Benchmark for Rb2Ga2P2S9 (Pmn21)

### Volume
| source | value | notes |
|---|---|---|
| expt. | 27.26 Å³/atom | 293 K, diffraction |
| r²SCAN+rVV10 | 26.86 Å³/atom | calculated |